Computed values

* HgPbZn8Se6Te4 (space group C2): SOGGA energy of formation -0.40 eV/atom
* InAlCdS₂Te₂ (space group No. 5): PBEsol energy of formation -0.56 eV/atom
* CuCe₂O₄ (space group No. 139): r2SCAN energy of formation -2.95 eV/atom
* MoWNbSe₆ (space group No. 156): rVV10 energy of formation -0.61 eV/atom
* PdCu6Al7 (space group P2/m): LDA (remark: doubtful: it includes the strain energy of another functional's geometry) energy of formation -0.29 eV/atom
* ScBN₂ (space group No. 156): RPA@r²SCAN (remark: doubtful: it includes the strain energy of another functional's geometry) energy of formation -0.70 eV/atom
* Pb₂Co₂Ca (space group No. 139): LDA (remark: doubtful: it includes the strain energy of another functional's geometry) energy of formation 0.06 eV/atom
* SnIn₄C₂Se (space group No. 187): TM energy of formation 0.45 eV/atom
* SrB₂PbSe₆ (space group No. 148): BEEF-vdW energy of formation -0.44 eV/atom
* NbRu2Zn (space group Fm-3m): LDA energy of formation -0.24 eV/atom
* Nb2Mn (space group P-3m1): HSE06 (remark: doubtful: it includes the strain energy of another functional's geometry) energy of formation 0.51 eV/atom
* Pt₄Rb₂SeS₅ (space group No. 8): HSE06 energy of formation -0.83 eV/atom
* NiPdCo₂Mn₄ (space group No. 38): PBEsol energy of formation 0.07 eV/atom
* In₈AuSc₂ (space group No. 123): HSE06 energy of formation -0.29 eV/atom
* InAl₂Co₄Mn (space group No. 47): mBEEF (remark: doubtful: it includes the strain energy of another functional's geometry) energy of formation -0.31 eV/atom
* Cu3AuTe2 (space group I4132): PBEsol energy of formation 0.09 eV/atom
* bismuth monotelluride (BiTe) (space group No. 216): r2SCAN energy of formation 0.24 eV/atom; vs measured: BiTe (P-3m1): formation enthalpy -34 kJ/mol (298 K, EMF of concentration cells)
* RhZnSi₂ (space group No. 129): PBEsol energy of formation -0.36 eV/atom
* Hg2CaGe (space group Fm-3m): PET-OMAD-S (machine-learned potential) energy of formation -0.32 eV/atom
* PdFe₃ (space group No. 59): PET-OMat-S (machine-learned potential) energy of formation 0.09 eV/atom
* SnAt2 (space group R-3m): LDA energy of formation -0.54 eV/atom
* MgPbSe₂ (space group No. 123): PBEsol energy of formation -0.78 eV/atom
* Mg₂Hg₂STe₃ (space group No. 47): r2SCAN energy of formation -0.56 eV/atom
* mercury sulfide (HgS) (space group No. 152): LDA energy of formation -0.26 eV/atom; vs measured: formation enthalpy -13.9 kcal/mol (cinnabar, 298 K)
* SnPbTe₂ (space group No. 25): HSE06 energy of formation -0.37 eV/atom
* GaScY₂O₆ (space group No. 148): LDA (remark: doubtful: it includes the strain energy of another functional's geometry) energy of formation -3.45 eV/atom
* Cu₂Nb₅ (space group No. 139): MACE-MPA-0 (machine-learned potential) energy of formation 0.02 eV/atom
* TiMnIr6 (space group P-6m2): PBEsol energy of formation -0.42 eV/atom
* Pt₂Ta₃ (space group No. 139): PBEsol energy of formation -0.49 eV/atom
* LaNa₃As₂ (space group No. 164): PET-MAD-S 1.6 (machine-learned potential) energy of formation -0.93 eV/atom
* Al3Y3AgCuZn (space group P-6): PET-OMat-S (machine-learned potential) energy of formation -0.46 eV/atom
* TiBaS₄ (space group No. 15): HSE06 energy of formation -1.46 eV/atom